At the PET-MAD-S 1.6 (machine-learned potential) level, Li2HfP2 (P-3m1) shows a shear modulus (Hill average) of 56.48 GPa, a Young's modulus (Hill average) of 133.2 GPa, an elastic constant C11 of 156.3 GPa, an elastic constant C12 of 37.24 GPa, an elastic constant C13 of 32.01 GPa and an elastic constant C33 of 115.2 GPa. At the DFT-r2SCAN level, Ca3WO6 (P21/c) (+2.4% biaxial strain in the (100) plane) (remark: without LO-TO splitting) shows a highest zone-center phonon frequency of 792 cm-1. Measurements on unstrained Ca3WO6 (P21/c) find a highest zone-centre phonon of 811 cm⁻¹ (powder, Raman). At the DFT-PBEsol level, BaHfV2O8 (P-3m1) shows a bulk modulus of 70 GPa. At the DFT-r2SCAN level, AlB2-type MgB2 (+1.5% shear, axes [1-100] and [11-20]) shows a density of states within about 0.2 eV of the Fermi level of 0.219 states/eV per atom, a mean Fermi velocity of 8.687 10⁵ m/s, an energy relative to the unstrained cell of 1.286 meV/atom and a shear stress of 2.947 GPa.